Within r²SCAN, Sc5ZrC4 (space group C2/m, monoclinic) is found to have a bulk elastic modulus of 118 GPa. BaCaMgAs2 (space group Cmc2_1, orthorhombic) was studied in r2SCAN+rVV10, where its bulk elastic modulus equals 45 GPa. Within r2SCAN+rVV10, ordered Mg0.8Zn0.2Se (space group I-4, tetragonal) is found to have a bulk elastic modulus of 54 GPa. Within r²SCAN, SrPtSn (space group Pnma, orthorhombic) is found to have a bulk elastic modulus of 77 GPa. InSbSe (space group C2/m, monoclinic) was studied in r²SCAN, where its bulk elastic modulus equals 22 GPa. As measured, InNbO4 (P2/c) has a bulk modulus of 179 GPa (powder, synchrotron X-ray diffraction under pressure). indium niobate (space group C2/m, monoclinic) was studied in r²SCAN, where its bulk elastic modulus equals 165 GPa. ScHf4TaGe4 (space group P4/m) was studied in r²SCAN, where its bulk elastic modulus equals 143 GPa. Within r²SCAN, La2S3 (space group P21/m) is found to have a bulk elastic modulus of 64 GPa. TaCo3Ga2 (space group P-3m1) was studied in GGA-PBEsol, where its bulk elastic modulus equals 214 GPa. Ta3W (space group Immm, orthorhombic) was studied in r²SCAN, where its bulk elastic modulus equals 226 GPa. Within r²SCAN, PbTa3S6 (space group P6_3/mcm, hexagonal) is found to have a bulk elastic modulus of 72 GPa. Within r2SCAN+rVV10, BiSbSeBr (space group R-3m) is found to have a bulk elastic modulus of 24 GPa. Within r2SCAN+D4, Bi3AsS3 (space group R3m) is found to have a bulk elastic modulus of 40 GPa. Within r²SCAN, Y11Mg9Ni4 (space group Cmmm, orthorhombic) is found to have a bulk elastic modulus of 51 GPa. Within r²SCAN, Y4Bi3Te (space group I4/mmm, tetragonal) is found to have a bulk elastic modulus of 60 GPa. Within r2SCAN+rVV10, YPdGa (space group Pnma, orthorhombic) is found to have a bulk elastic modulus of 107 GPa. Within r²SCAN, Sr4Ag3Mn2O4S4 (space group Ibam) is found to have a bulk elastic modulus of 84 GPa. Within r²SCAN, Cd5OS4 (space group I-4m2, tetragonal) is found to have a bulk elastic modulus of 67 GPa. Nb6AlSn (space group Pm-3, cubic) was studied in r²SCAN, where its bulk elastic modulus equals 166 GPa. Mo3Fe3C (space group Fd-3m, cubic) was studied in r²SCAN, where its bulk elastic modulus equals 229 GPa. CdClF (space group P4/nmm, tetragonal) was studied in r2SCAN+D4, where its bulk elastic modulus equals 42 GPa. RhSi2 (space group Fm-3m, cubic) was studied in r²SCAN, where its bulk elastic modulus equals 172 GPa. YCrTeO6 (space group P-31c, trigonal) was studied in r2SCAN+U, where its bulk elastic modulus equals 162 GPa. mercury ferrite (space group Fd-3m, cubic) was studied in r2SCAN+U, where its bulk elastic modulus equals 165 GPa.